Be4TeO7 [F-43m, #216], -1.5% (111) biaxial strain, out-of-plane dimension fixed | HSE06@PBE | theoretical band gap E_g 3.5 eV
In4Al2P3Sb3 [Cm, #8], biaxial ε_∥ = +3%, (001) plane | HSE06 (remark: doubtful: the step to a band edge, which was taken from another method's bands, may not hold here) | theoretical band gap E_g 0.0 eV
TaNbN2 [P2/m, #10], at a pressure of 3 GPa | LAK | theoretical band gap E_g 0.0 eV
Bi2O2Se [I4/mmm, #139], shear strain of +3% between the [100] and [001] directions | PBE | theoretical band gap E_g 0.4 eV
Sn4Ge3C [P-43m, #215] | SCAN | theoretical band gap E_g 0.0 eV
cubic CsPbBr3 [Pm-3m], +3.6% shear strain between [110] and [001] | HSE06@PBE | theoretical band gap E_g 1.9 eV
TiSiO4 [Cmmm], -2.25% uniaxial strain along [100], other dimensions held | GW (G₀W₀@PBE) | theoretical band gap E_g 2.8 eV
CsCl-type LiCl | r2SCAN+D4 | theoretical band gap E_g 5.5 eV; vs measured: LiCl (phase not stated): band gap = 9.4 eV (minimum gap)
GeSb2Te4 [R-3m, #166], biaxial ε_∥ = -2.4%, (0001) plane | PBEsol | theoretical band gap E_g 0.0 eV
Cd4STe3 [P-4m2, #115] | HSE06@PBE | theoretical band gap E_g 1.2 eV
HfSiC2 [P3m1] | PBE | theoretical band gap E_g 1.2 eV
rock salt SrS | HSE06@PBE | theoretical band gap E_g 3.6 eV; vs measured: band gap = 4.1 eV